With GGA-PBE, we obtain for hexagonal perovskite RbNiCl3 (-2.25% biaxial strain in the (0001) plane) a mean atomic volume of 25.2 A^3/atom. Measurements on unstrained RbNiCl3 (P63/mmc) find a volume of 24.74 Å³/atom (diffraction).
With GGA-PBE, we obtain for epsilon-Cu3Sn (space group Pmmn, no. 59) (at 3 GPa) a mean atomic volume of 14.3 A^3/atom. Experiment gives Cu3Sn (Pmmn) at ambient pressure a volume of 14.05 Å³/atom (diffraction).
With GGA-PBE, we obtain for hexagonal ordered Ta0.25Nb0.75C (space group P-6m2, no. 187) (+0.8% biaxial strain in the (0001) plane) a mean atomic volume of 13.4 A^3/atom.
With LDA, we obtain for rhombohedral Bi2Te3 (space group R-3m, no. 166) (-0.8% biaxial strain in the (0001) plane) a mean atomic volume of 32.9 A^3/atom. As measured, unstrained Bi2Te3 (R-3m) has a volume of 33.95 Å³/atom (diffraction).
With WC, we obtain for NbCo2Ru (space group P4/mmm) a mean atomic volume of 12.6 A^3/atom.
With vdW-DF-cx, we obtain for rhombohedral Sn3CSi (space group R3m, no. 160) a mean atomic volume of 23.6 A^3/atom.
With GGA-PBEsol, we obtain for tetragonal MoTiTe4 (space group P4/mmm, no. 123) a mean atomic volume of 24.9 A^3/atom.
Calculations on Au4N3Br2Cl (space group C2) (-3% uniaxial strain along [100]) with GGA-PBE yield a mean atomic volume of 20.6 A^3/atom.
Calculations on cubic Cs2SiF6 (space group Fm-3m, no. 225) with PBE+D3(BJ) yield a mean atomic volume of 20.0 A^3/atom. Experimentally, it has a volume of 19.52 Å³/atom (diffraction).
With r²SCAN, we obtain for ZrHfC2 (space group Pmmn) a mean atomic volume of 12.8 A^3/atom.
With PET-MAD-S 1.6 (machine-learned potential), we obtain for cubic perovskite PbTiO3 (started as Pmmm) a mean atomic volume of 12.2 A^3/atom. When PbTiO3 (P4mm) is measured, the volume is 12.63 Å³/atom (diffraction).
With PET-OMat-S (machine-learned potential), we obtain for cubic SrZrPt4 (space group F-43m, no. 216) a mean atomic volume of 18.9 A^3/atom.
With PET-OMat-S+D3(BJ) (machine-learned potential), we obtain for hexagonal AlBNP (space group P-6m2, no. 187) (-0.8% biaxial strain in the (0001) plane) a mean atomic volume of 14.0 A^3/atom.
Calculations on tetragonal LiBiO2 (space group P4mm, no. 99) (+3% biaxial strain in the (100) plane) with vdW-DF2 yield a mean atomic volume of 16.2 A^3/atom. In the lab, unstrained LiBiO2 (Ibam) shows a volume of 14.51 Å³/atom (diffraction).
Calculations on rhombohedral CrNbN2 (space group R-3m, no. 166) with LDA yield a mean atomic volume of 9.2 A^3/atom.
With GGA-PBEsol, we obtain for monoclinic Au3CuBi4 (space group P2/m, no. 10) a mean atomic volume of 24.1 A^3/atom.
With LDA, we obtain for orthorhombic Cr3MoN2 (space group Imm2, no. 44) a mean atomic volume of 9.9 A^3/atom.
Calculations on hexagonal AlCo6P4 (space group P-6m2, no. 187) with GGA-PBEsol yield a mean atomic volume of 10.9 A^3/atom.
With GGA-PBEsol, we obtain for rhombohedral Mg2SnHfO6 (space group R3, no. 146) a mean atomic volume of 11.4 A^3/atom.
Calculations on tiemannite (HgSe) (+1.5% biaxial strain in the (001) plane) with PET-OMAD-S (machine-learned potential) yield a mean atomic volume of 29.0 A^3/atom. Measurements on unstrained HgSe (F-43m) find a volume of 27.98 Å³/atom (diffraction).
Calculations on tetragonal VMoN2 (space group P4/mmm, no. 123) (at 9 GPa) with PET-OMat-S (machine-learned potential) yield a mean atomic volume of 9.3 A^3/atom.
With GGA-PBE, we obtain for Cu2InScO4 (space group P-3m1) (+0.75% biaxial strain in the (11-20) plane) a mean atomic volume of 13.8 A^3/atom.
With GGA-PBE, we obtain for orthorhombic PdPt5Ge3 (space group Amm2, no. 38) (at 12 GPa) a mean atomic volume of 15.0 A^3/atom.
With r²SCAN, we obtain for monoclinic SbNbO4 (space group P2_1/c, no. 14) a mean atomic volume of 14.0 A^3/atom. Experimentally, SbNbO4 (Pna21) has a volume of 13.47 Å³/atom (diffraction).
Calculations on rhombohedral Ag3Co3CrO8 (space group R-3m, no. 166) with PBE+U yield a mean atomic volume of 11.3 A^3/atom.
With GGA-PBEsol, we obtain for trigonal Pt2Al3 (space group P-3m1, no. 164) (-2.4% biaxial strain in the (0001) plane) a mean atomic volume of 15.4 A^3/atom.
With GGA-PBEsol, we obtain for rhombohedral CdCo2SnO6 (space group R3, no. 146) a mean atomic volume of 10.5 A^3/atom.
Calculations on orthorhombic Sm6CoNiSn (space group Immm, no. 71) with GGA-PBE yield a mean atomic volume of 26.9 A^3/atom.
With GGA-PBE, we obtain for W3N8 (space group Cmmm) (-1% biaxial strain in the (100) plane) a mean atomic volume of 12.1 A^3/atom.
Calculations on orthorhombic RuVO4 (space group Cmmm, no. 65) (+1% biaxial strain in the (001) plane) with PBEsol+U yield a mean atomic volume of 10.1 A^3/atom.
Calculations on tetragonal ordered Hf0.25Zr0.5Ti0.25Se2 (space group I-42m, no. 121) with PBEsol+U yield a mean atomic volume of 23.4 A^3/atom.
With GGA-PBEsol, we obtain for InAl2N3 (space group P3m1) a mean atomic volume of 12.1 A^3/atom.